DFT results

Calculations on MnP-type PdGe with DFT (PBE) yield an energy of formation of -0.45 eV/atom.
In experiments on WSi2 (I4/mmm), the volume is 13.48 Å³/atom (diffraction). Calculations on WSi2 (Fmmm) with DFT (PBEsol) yield a volume of 13.4 Å³/atom.
Experiment gives GaLiTe2 (I-42d) a = 6.338, c = 11.701 Å (chalcopyrite, 300 K, powder XRD). Calculations on chalcopyrite GaLiTe2 with DFT (PBEsol) yield a density of 4.673 g/cm³, a mean distance to the nearest neighbour of 2.652 Å, a lattice constant a of 6.334 Å, a lattice constant c of 11.76 Å and a mean distance from Li to its 4 nearest neighbours of 2.736 Å.
With DFT (PBEsol), we obtain for Fe2CoPd (Pmma) a volume of 12.1 Å³/atom.
With DFT (PBEsol), we obtain for a neutral interstitial carbon atom (C_{i}) in Ir (27-atom supercell, referenced to the pure elements) a defect formation energy of 2.67 eV.
In experiments on GeS (orthorhombic layered, Pnma), the ionisation energy is 5.74 eV (XPS). With HSE06@PBE, we obtain for a sheet of orthorhombic GeS (Pnma) (4 layers) an ionization energy of 5.22 eV.
With rigid-ion Morse (force field), we obtain for ordered Zr0.5Ti0.5O2(100) surface (#119) (3.9 Å thick film) a surface energy of 1.69 J/m2.
Calculations on Ga2InAs3(100) surface (#119) (10.4 Å thick film) with DFT (PBE) yield a surface energy of 0.52 J/m2.
Calculations on AsP2N5 (#8) with SevenNet-0 (machine-learned potential) yield a transverse speed of sound in a polycrystal of 4.418 km/s and an elastic Debye temperature of 665.3 K.
With PET-OMat-S+D3(BJ) (machine-learned potential), we obtain for ordered GaSe0.5S0.5 (#187) an energy of formation of -0.63 eV/atom.
With PBE+D3(BJ), we obtain for a freestanding sheet of MoSnS4 (#59) (thickness 1 layer) a cleavage energy of 0.45 J/m2.
Calculations on a neutral missing sulfur atom (VS) (site 1 of 6) in InSb3S6 (#8) (30-atom supercell, referenced to the pure elements) with PBE+D3(BJ) yield a defect formation energy of 1.50 eV.
With HSE06 hybrid DFT, we obtain for FeSi-type RuSi(001) surface (#198) (9.5 Å thick film) a work function of 4.82 eV.
With DFT (PBE), we obtain for trigonal BaSi2(11-20) surface (#164) (12.2 Å thick film) a surface energy of 0.42 J/m2.
With r2SCAN meta-GGA, we obtain for AuNa3O (#221) a volume of 18.7 Å³/atom.
Calculations on hafnium on the lanthanum site (HfLa) in Ir2La (#227) (sublattice concentration 1/8) with DFT (PBEsol) yield a density of states within about 0.4 eV of the Fermi level of 0.726 states/eV per atom.
With MACE-MPA-0 (machine-learned potential), we obtain for Li2N2S3O3 (#5) a shear modulus (Hill average) of 11.42 GPa, a Young's modulus (Hill average) of 29.30 GPa, a highest zone-centre vibration of the computed cell of 1253 cm⁻¹, a Poisson's ratio (Hill average) of 0.282, a longitudinal speed of sound in a polycrystal of 4.150 km/s and a transverse speed of sound in a polycrystal of 2.285 km/s.
With DFT (PBE), we obtain for the (11-20) surface of LiPt (P-6m2) (5.5 Å film) (remark: doubtful) a work function of 4.11 eV.
With PET-OMat-S (machine-learned potential), we obtain for Si6Sn5Ge (#8) an energy of formation of 0.12 eV/atom.
Calculations on tellurium on the chlorine site (TeCl) (next to 1 Ag and 3 Li) in AgLiCl2 (#160) (sublattice concentration 1/14) with DFT-LDA yield a net spin moment of the cell of 1 μB and a largest spin moment on one atom of 0.279 μB.
Calculations on ZnMg3S2O2 (#65) with HSE06@PBE yield a calculated band gap of 3.67 eV.
With revPBE, we obtain for MoPt2-type Pt2V(010) surface (#71) (5.7 Å thick film) a work function of 4.52 eV.
With DFT (PBE), we obtain for RhSi (#14) a shortest distance between two atoms of 2.426 Å.
Calculations on a freestanding sheet of GeIn2Te4 with r2SCAN meta-GGA yield a density of states within about 0.4 eV of the Fermi level of 0.238 states/eV per atom.